First-principles data

DFT-PBE predicts that the (010) facet of MnP-type platinum monogermanide [Pnma] (5.6 Å thick film) has an electronic density of states near the Fermi level (within about 0.4 eV) of 0.470 states/eV per atom.
DFT-PBE predicts that Ag3Li3Ga2 [P-6m2] has an electronic density of states near the Fermi level (within about 0.4 eV) of 0.338 states/eV per atom.
DFT-PBE gives hcp lithium metal an electronic density of states near the Fermi level (within about 0.4 eV) of 0.463 states/eV per atom, an intraband plasma frequency ω_p (isotropic average) of 6.492 eV, an ab-plane unscreened plasma frequency of 6.420 eV, an unscreened plasma frequency along c of 6.635 eV, a ⟨ρλ⟩ (orientational average) of 9.673 10⁻¹⁶ Ω m² and an in-plane ρλ product of 9.759 10⁻¹⁶ Ω m². Experimentally, Li (Im-3m) has a plasma energy of 6.4 eV (by fitting optical data) and a plasma energy of 6.4 eV (Drude fit to optical data).
PBE+D4 predicts that AuCu2AsSe2S2 [Cmm2] has an electronic density of states near the Fermi level (within about 0.4 eV) of 0.521 states/eV per atom and a formation energy referenced to the P-42m phases of AuCu2AsS4 and AuCu2AsSe4 of 2.264 meV per atom.
PBE+D3 predicts that a substitutional germanium impurity at the indium site (site 2 of 2) in In3Al2GaAs3Sb3 [Cm] (with 16.7% germanium) (remark: doubtful) has an electronic density of states near the Fermi level (within about 0.4 eV) of 0.152 states/eV per atom.
DFT-r2SCAN predicts that ordered W0.5Mo0.5Al5 [P312] has an electronic density of states near the Fermi level (within about 0.4 eV) of 0.183 states/eV per atom.
DFT-PBEsol gives a substitutional selenium impurity at the carbon site (next to 2 Ta and 4 W) in TaW3C4 [Pmm2] (1 out of 16) an electronic density of states near the Fermi level (within about 0.4 eV) of 0.253 states/eV per atom.
DFT-r2SCAN gives a neutral scandium-on-ruthenium antisite in ScRuP [P-62m] (27-site supercell) an electronic density of states near the Fermi level (within about 0.4 eV) of 0.367 states/eV per atom.
DFT-r2SCAN gives a substitutional yttrium impurity at the thorium site in ThWB4 [Cmmm] (1 out of 4) an electronic density of states near the Fermi level (within about 0.4 eV) of 0.274 states/eV per atom.
optB88-vdW predicts that a substitutional tin impurity at the antimony site (13-fold site) in Co3Ag3Sb2 [P4mm] (with 25% tin) has an electronic density of states near the Fermi level (within about 0.4 eV) of 0.913 states/eV per atom, a spin polarization near E_F of -38.38 %, a total spin magnetic moment of the cell of 6.698 μ_B and a maximum site-projected spin moment of 1.453 μ_B.
optB88-vdW gives a substitutional gallium impurity at the tin site in ZrSnSe4 [P2/m] ((100) biaxial strain ε = -3% ({0001} in hexagonal indices), substitution fraction 1/4) (remark: doubtful) an electronic density of states near the Fermi level (within about 0.4 eV) of 0.286 states/eV per atom.
DFT-PBE gives a substitutional silicon impurity at the germanium site in ordered Sn0.5Ge0.5 [C2/m] (+4.5% equibiaxial strain parallel to (010), Si doping level 16.7%) an electronic density of states near the Fermi level (within about 0.4 eV) of 0.428 states/eV per atom.